DFT results

[PBEsol] CoFe (space group P4/mmm): density = 8.848 g/cm³, mean distance to the nearest neighbour = 2.430 Å, lattice constant a = 2.430 Å, lattice constant c = 10.94 Å, mean distance from the Co site to its 12 nearest neighbours = 2.449 Å [observed: CoFe (wairauite, Pm-3m): density = 8.23 g/cm³ (calculated from X-ray cell)]
[PBEsol] CaSc2Ge2 (space group P4mm): density = 3.109 g/cm³, mean distance to the nearest neighbour = 2.682 Å, lattice constant a = 4.809 Å, lattice constant c = 6.357 Å, mean distance from the Ge site to its first shell of neighbours = 2.705 Å
[r²SCAN] Al6O (space group R-3m): density = 1.967 g/cm³, mean distance to the nearest neighbour = 2.121 Å, lattice constant a = 7.367 Å, lattice constant c = 19.17 Å, mean distance from the Al site to its first shell of neighbours = 2.539 Å
[PBEsol] LuNiP (space group F-43m): density = 9.051 g/cm³, mean distance to the nearest neighbour = 2.508 Å, lattice constant a = 5.791 Å, mean distance from the P site to its 4 nearest neighbours = 2.508 Å
[PBEsol] Au2HgGeS4 (space group I-42m): density = 7.414 g/cm³, mean distance to the nearest neighbour = 2.356 Å, lattice constant a = 5.666 Å, lattice constant c = 11.10 Å, mean distance from the Hg site to its 4 nearest neighbours = 2.582 Å
[PBE] cubic PbHfO3 (space group Pm-3m): density = 10.06 g/cm³, mean distance to the nearest neighbour = 2.248 Å, lattice constant a = 4.153 Å, mean distance from the Hf site to its 6 nearest neighbours = 2.076 Å
[r²SCAN] Bi2O3 (bismuth sesquioxide) (space group P-4b2): density = 8.345 g/cm³, mean distance to the nearest neighbour = 2.165 Å, lattice constant a = 8.253 Å, lattice constant c = 5.445 Å, shortest distance from Bi to another atom = 2.042 Å [observed: density = 9.14 g/cm³ (β, tetragonal), a = 7.74, c = 5.63 Å (diffraction)]
[r2SCAN+D3(BJ)] Zr3TaTe8 (space group P2/m): density = 6.893 g/cm³, mean distance to the nearest neighbour = 2.859 Å, lattice constant a = 6.774 Å, lattice constant b = 3.892 Å, lattice constant c = 13.48 Å, β of the conventional cell = 90.13 °
[PBE] LuTiSeO6 (space group P312): density = 6.174 g/cm³, mean distance to the nearest neighbour = 1.973 Å, lattice constant a = 5.095 Å, lattice constant c = 4.759 Å, mean distance from the Se site to its 6 nearest neighbours = 1.933 Å
[r²SCAN] CuCdSe2 (space group R3m): density = 5.730 g/cm³, mean distance to the nearest neighbour = 2.455 Å, lattice constant a = 4.055 Å, lattice constant c = 20.38 Å, mean distance from the Cd site to its 4 nearest neighbours = 2.613 Å
[PBEsol] Pb2HfTiO6 (space group R3m): density = 9.335 g/cm³, mean distance to the nearest neighbour = 2.061 Å, lattice constant a = 5.680 Å, lattice constant c = 14.07 Å, mean distance from the Hf site to its 6 nearest neighbours = 2.074 Å
[PBEsol] CuPt-ordered GaAlAs2: density = 4.483 g/cm³, mean distance to the nearest neighbour = 2.456 Å, lattice constant a = 4.013 Å, lattice constant c = 19.65 Å, mean distance from the As site to its 4 nearest neighbours = 2.457 Å
[PBE] Sb2AlAs3 (space group I-4m2): density = 4.667 g/cm³, mean distance to the nearest neighbour = 2.641 Å, lattice constant a = 4.091 Å, lattice constant c = 21.05 Å, mean distance from the Sb site to its 4 nearest neighbours = 2.812 Å
[PBE] HfLiGa (space group P-6m2): density = 8.162 g/cm³, mean distance to the nearest neighbour = 2.684 Å, lattice constant a = 4.396 Å, lattice constant c = 3.101 Å, mean distance from the Li site to its 3 nearest neighbours = 2.538 Å
[PBEsol] FeSb (iron monoantimonide) (space group P6_3/mmc) (remark: doubtful): density = 8.973 g/cm³, mean distance to the nearest neighbour = 2.528 Å, lattice constant a = 3.912 Å, lattice constant c = 4.960 Å, mean distance from the Sb site to its 6 nearest neighbours = 2.577 Å [observed: density = 8.05 g/cm³ (hexagonal, X-ray diffraction), a = 4.06 Å (hexagonal, X-ray diffraction)]
[PBE+D3(BJ)] AlBAs2 (space group P-6m2): density = 4.158 g/cm³, mean distance to the nearest neighbour = 2.197 Å, lattice constant a = 3.662 Å, lattice constant c = 19.36 Å, mean distance from the As site to its 3 nearest neighbours = 2.244 Å
[PBE] Ga2NP (space group Pmc21): density = 4.819 g/cm³, mean distance to the nearest neighbour = 2.094 Å, lattice constant a = 3.551 Å, lattice constant b = 6.159 Å, lattice constant c = 5.811 Å, mean distance from the Ga site to its 2 nearest neighbours = 2.031 Å
[PBEsol] BiPb2TaO6 (space group Fm-3m): density = 9.731 g/cm³, mean distance to the nearest neighbour = 2.211 Å, lattice constant a = 8.502 Å, mean distance from the Bi site to its 6 nearest neighbours = 2.277 Å
[PBEsol] GaAlSe3 (space group Cm): density = 5.025 g/cm³, mean distance to the nearest neighbour = 2.442 Å, lattice constant a = 16.09 Å, lattice constant b = 3.810 Å, lattice constant c = 7.390 Å, β of the conventional cell = 103.2 °
[PBEsol] WSeO6 (space group P4cc): density = 5.946 g/cm³, mean distance to the nearest neighbour = 1.733 Å, lattice constant a = 4.985 Å, lattice constant c = 8.063 Å, mean distance from the Se site to its 5 nearest neighbours = 1.748 Å
[PBE+D3(BJ)] ZrSe2 (zirconium(IV) selenide) (space group P-3m1): density = 5.670 g/cm³, mean distance to the nearest neighbour = 2.686 Å, lattice constant a = 3.739 Å, lattice constant c = 6.027 Å, shortest distance from Zr to another atom = 2.686 Å [observed: density = 5.47 g/cm³, a = 3.77, c = 6.16 Å (1T)]
[r²SCAN] Ca2BiTaO6 (space group P4/mmm): density = 6.301 g/cm³, mean distance to the nearest neighbour = 2.212 Å, lattice constant a = 4.212 Å, lattice constant c = 8.410 Å, mean distance from the Ca site to its 12 nearest neighbours = 2.981 Å
[r²SCAN] TaW5N6 (space group P3m1): density = 13.70 g/cm³, mean distance to the nearest neighbour = 1.986 Å, lattice constant a = 2.943 Å, lattice constant c = 19.14 Å, mean distance from the W site to its 4 nearest neighbours = 2.057 Å
[r²SCAN] V4CrN5 (space group I4/m): density = 6.178 g/cm³, mean distance to the nearest neighbour = 2.012 Å, lattice constant a = 6.586 Å, lattice constant c = 4.037 Å, mean distance from the V site to its 6 nearest neighbours = 2.075 Å
[PBEsol] beta-quartz silicon(IV) oxide: density = 2.409 g/cm³, mean distance to the nearest neighbour = 1.615 Å, lattice constant a = 5.080 Å, lattice constant c = 5.559 Å, shortest distance from Si to another atom = 1.615 Å [observed: density = 2.53 g/cm³ (β-quartz, high-temperature phase), a = 4.99, c = 5.45 Å (β-quartz, high-temperature form)]
[PBE] Mn2CuZn (space group P4/mmm) (remark: not the ground state): density = 7.384 g/cm³, mean distance to the nearest neighbour = 2.588 Å, lattice constant a = 3.054 Å, lattice constant c = 5.757 Å, mean distance from the Cu site to its 14 nearest neighbours = 2.758 Å
[PBEsol] CuCr2Se4 (space group Fd-3m), +1.6% uniaxial deformation along [001]: density = 5.980 g/cm³, mean distance to the nearest neighbour = 2.387 Å, shortest distance from Cu to its first shell of neighbours = 2.349 Å, longest distance from Cu to its first shell of neighbours = 2.349 Å, mean transverse strain = -0.546 % [observed: unstrained CuCr2Se4 (spinel, Fd-3m): density = 5.818 g/cm³ (ceramic, X-ray density)]
[PBE] Fe3Ge (space group Pm-3m): density = 8.183 g/cm³, mean distance to the nearest neighbour = 2.583 Å, lattice constant a = 3.653 Å, mean distance from the Ge site to its 12 nearest neighbours = 2.583 Å [observed: a = 3.66 Å (cubic L1_2 (ε1))]
[PBE] HfZr2VO8 (space group Pmm2): density = 6.781 g/cm³, mean distance to the nearest neighbour = 2.032 Å, lattice constant a = 3.552 Å, lattice constant b = 3.556 Å, lattice constant c = 10.46 Å, mean distance from the V site to its 4 nearest neighbours = 1.986 Å
[PBE+D3(BJ)] Al2B4N5Sb (space group P-3m1): density = 3.270 g/cm³, mean distance to the nearest neighbour = 1.864 Å, lattice constant a = 2.595 Å, lattice constant c = 25.16 Å, mean distance from the Sb site to its 12 nearest neighbours = 2.926 Å
[PBEsol] LiCuSb (space group P6_3mc): density = 6.121 g/cm³, mean distance to the nearest neighbour = 2.636 Å, lattice constant a = 4.362 Å, lattice constant c = 6.329 Å, mean distance from the Cu site to its 7 nearest neighbours = 2.669 Å
[PBEsol] EuO (europous oxide) (space group R3m) (remark: not the ground state): density = 7.139 g/cm³, mean distance to the nearest neighbour = 2.329 Å, lattice constant a = 3.800 Å, lattice constant c = 9.372 Å, mean distance from the Eu site to its 4 nearest neighbours = 2.332 Å [observed: EuO (Fm-3m): density = 8.16 g/cm³]